According to HSE06 hybrid DFT, triclinic Bi3TaO7 (bismuth tantalum oxide) (P-1) has a computed band gap of 3.7 eV.
At the r²SCAN+rVV10 level, the (221) surface of Cu2ZnSiTeS3 (Cm) (remark: from the mean of two faces 0.3 eV apart) shows a semilocal ionisation energy of 5.19 eV and a semilocal electron affinity of 3.90 eV.
According to r2SCAN meta-GGA, tetragonal Ti-Al-Sn compound Ti5Al2Sn (I4/mmm) has a shear modulus of 70 GPa and a Young's modulus of 175 GPa.
At the r²SCAN+rVV10 level, rhombohedral Mg24Zn7NiTe32 (magnesium zinc nickel telluride) (R3m) shows a formation energy of -0.9 eV per atom.
At the r2SCAN meta-GGA level, Ru2WSi (P4/mmm) shows a density of 12.77 g/cm³, an energy above competing phases of -5 meV/atom, a cohesive energy of 6.67 eV/atom and a states at Fermi level of 0.50 per eV per atom.
According to r2SCAN meta-GGA, the orthorhombic Nd-Ni-Ga compound NdNiGa(201) surface (Pnma) (without spin polarization) has a work function of 3.4 eV.
At the r2SCAN meta-GGA level, orthorhombic LaPt5Si3 (lanthanum platinum silicide) (Cmcm) shows a density of 12.75 g/cm³, an energy above competing phases of 67 meV/atom, a cohesive energy of 6.12 eV/atom and a states at Fermi level of 0.30 per eV per atom.
At the r²SCAN+rVV10 level, YSb3Te6 (R-3m) shows a bulk modulus of 29 GPa.
According to r2SCAN meta-GGA, CuGa2AsSe2 (Cm) has a shear modulus of 36 GPa and a Young's modulus of 91 GPa.
According to a hybrid's calculation of manganese's light (HSE06 ΔSCF on r²SCAN+U's structure, scaled to measurement), cubic ordered Mg0.75Zn0.25O (P-43m) has an energy of Mn²⁺'s emission of 2.319 eV.
At the r2SCAN meta-GGA level, Cu2GaAlSe2S2 (C2) shows a volume of 20 Å³ per atom.
According to r²SCAN+rVV10, the (213) surface of LiBiF4 (I41/a) has a surface energy of 0.6 J/m².
At the G0W0@r²SCAN, before the exciton level, triclinic BiZn2VO6 (bismuth zinc vanadium oxide) (P-1) shows a computed band gap by G0W0, before the exciton of 4.66 eV.
According to HSE06+D3, InGa2N3 (Cmc21) has a computed band gap of 2.3 eV.
At the r²SCAN+rVV10 level, the monoclinic AgGaSeS(110) surface (Cc) shows a surface energy of 0.5 J/m².
According to DD-r²SCANH with spin-orbit coupling, In3AsO7 (P21/m) has an excess of the least direct gap over the band gap by DD-r2SCANH of 0.26 eV.
At the G0W0@r²SCAN level, low-temperature Li3AsO4 shows a computed band gap by G0W0 of 8.17 eV.
According to r2SCAN meta-GGA, the (0001) surface of hexagonal MoNiP2 (molybdenum nickel phosphide) (P63/mmc) has an adsorption energy of whole H2 in r2SCAN of -0.86 eV.
At the HSE06 hybrid DFT level, orthorhombic Ga3SiCN3 (Pmn21) shows a computed least direct gap of 3.45 eV and a computed band gap with spin-orbit coupling of 3.45 eV.
At the r2SCAN meta-GGA level, V16TeSe15 (Fmm2) shows a volume of 19 Å³ per atom.
According to r2SCAN meta-GGA, hexagonal La-Mg-Cu compound LaMg4Cu (P-62m) has a volume of 23 Å³ per atom.
At the r²SCANh level, cubic GeSi26C27 (F-43m) shows a volume of 10 Å³ per atom.
According to r2SCAN meta-GGA, cubic Zr-Tc-Au compound Zr2TcAu (Fm-3m) has a formation energy of -0.4 eV per atom.
At the r2SCAN meta-GGA level, the AlTi3N2 MAX phase(10-11) surface shows a surface energy of 2.0 J/m².